DFT results

With RPA@r²SCAN, we obtain for AlSeCl [#59] an enthalpy of formation of -1.3 eV atom⁻¹.
Calculations on V5Te2 [#139] (same cell size and shape as Ta5Te2) with PBEsol+DMFT yield a calculated band gap of 0.0 eV.
Calculations on MnGa2 [#123] with optPBE-vdW yield a net spin moment of 0.5 μB per atom.
Calculations on HgZn4Te5 [#160] (-1% uniaxial strain parallel to [0001]) with GGA-PBEsol yield an average electron effective mass of 0.05 mₑ.
Calculations on MgAu4Sb2 [#136] with r²SCAN-L (remark: doubtful: it includes the strain energy of another functional's geometry) yield an enthalpy of formation of 0.0 eV atom⁻¹.
Calculations on AlB2P2Sb [#156] with GGA-PBEsol (remark: without LO-TO splitting) yield a highest-frequency Γ mode without LO–TO splitting of 706 1/cm.
Calculations on PdNi2In [#123] (+2% biaxial strain parallel to (001)) with PBEsol+DMFT yield a maximum long-time d-shell magnetic moment in the paramagnetic phase of 0.307 Bohr magnetons, a largest instantaneous d-electron local moment of 1.008 Bohr magnetons and a quasiparticle mass enhancement of 2.213.
Calculations on Na2Bi2O2SSe [Cmm2] (Cmm2 order) with HSE (remark: doubtful: it includes the strain energy of another functional's geometry) yield a total-energy difference E − E(ordered P4mm) of 1.478 meV per atom.
With BEEF-vdW, we obtain for Lu6ZnAl5 [Cmmm] a density of states within about 0.4 eV of the Fermi energy of 0.473 states/eV per atom.
Calculations on CdZnSnO4 [Pmma] with MACE-MPA-0 (machine-learned potential) yield an enthalpy of formation of -1.6 eV atom⁻¹.
With HSEsol, we obtain for C7H8N4Te [#4] (3 GPa) a calculated band gap of 1.8 eV.
With GGA-PBEsol, we obtain for SrNiPdSn2 [P4/nmm] a density of states within about 0.2 eV of the Fermi energy of 0.542 states/eV per atom.
Calculations on LaBiAl2O6 [#164] with GGA-PBEsol yield an energy at which optical absorption first reaches 10 per micrometre of 3.767 eV, a reflectivity at 589 nm of 16.28 %, a n(589 nm) of 2.353, an optical constant k at λ = 589 nm of 0.000, a n(193 nm) of 2.296 and an optical constant k at λ = 193 nm of 0.934.
With PBEsol+DMFT, we obtain for CoNiAl [#107] a maximum long-time d-shell magnetic moment in the paramagnetic phase of 0.529 Bohr magnetons, a largest instantaneous d-electron local moment of 1.453 Bohr magnetons and a quasiparticle mass enhancement of 1.845.
Calculations on In3Al2P5 [#160] with PET-OMat-S (machine-learned potential) yield a bulk modulus B of 67 GPa.
With r²SCAN, we obtain for Ta2CoAl3 [#166] a density of states within about 0.2 eV of the Fermi energy of 0.754 states/eV per atom.
With MACE-MPA-0 (machine-learned potential), we obtain for HgZn2S2Se [#156] a bulk modulus B of 54 GPa.
Calculations on orthorhombic SrCuO2 (+1.12% shear deformation between [001] and [100]) with HSE yield a density of states within about 0.2 eV of the Fermi energy of 0.107 states/eV per atom.
With SevenNet-0 (machine-learned potential), we obtain for moganite (silica) a volume of 14 Å³/atom. Experiment gives it a volume of 12.67 Å³/atom (298 K, diffraction).
Calculations on chloranil (C6Cl4O2) with r²SCAN+D3(BJ) yield a calculated direct gap Eg,dir of 1.609 eV.
With PET-MAD-S 1.6 (machine-learned potential), we obtain for Pb2Sn4ZnCdTe8 [#69] a volume of 31 Å³/atom.
With MACE-MPA-0 (machine-learned potential), we obtain for Mn2FePtNi2 [#99] a wavenumber of the lowest-lying optical phonon at the Brillouin zone centre (negative if imaginary) of 82.80 1/cm.
With GGA-PBEsol, we obtain for TiNbC2 [#123] a density of states within about 0.2 eV of the Fermi energy of 0.319 states/eV per atom and an average vF of 6.428 10⁵ m/s.
With GGA-PBEsol, we obtain for Hf3Sn5C4S2O2 [#6] a volume of 16 Å³/atom.